Calculated properties

We ran MACE-MPA-0 (machine-learned potential) on YInAlN3 (space group Imm2, No. 44) and found that its enthalpy of formation is -0.76 eV/atom.
As measured, ZrTe2 (P-3m1) has a formation enthalpy of -294.1 kJ/mol (powder, 298.15 K, fluorine combustion calorimetry). When ZrTe2 (space group Cmce) is calculated with DFT (r2SCAN) (remark: doubtful: it includes the strain energy of another functional's geometry), the enthalpy of formation is -1.06 eV/atom.
We ran RPBE on TiCrN (space group P3m1) and found that its enthalpy of formation is -0.87 eV/atom.
Measurements on GeSb2Te4 (R-3m) find a formation enthalpy of -79.14 kJ/mol, or -0.1172 eV/atom (layered tetradymite-like, 298 K, silver-saturated, extrapolated from 455-505 K, EMF of galvanic cells). We ran MACE-MPA-0 (machine-learned potential) on GeSb2Te4 (space group R-3m) (remark: doubtful: it includes the strain energy of another functional's geometry) and found that its enthalpy of formation is -0.02 eV/atom.
When Ga6S7 (space group P2_1/m, No. 11) is calculated with DFT (r2SCAN), the enthalpy of formation is -0.63 eV/atom.
When CdCu2O3 (space group P3m1) is calculated with DFT (PBE), the enthalpy of formation is -0.52 eV/atom.
We ran SevenNet-l3i5+D3(BJ) (machine-learned potential) on HfZr2Se6 (space group C2/m) and found that its enthalpy of formation is -1.33 eV/atom.
We ran rev-vdW-DF2 on CdSiAsI (space group P3m1, No. 156) and found that its enthalpy of formation is 0.23 eV/atom.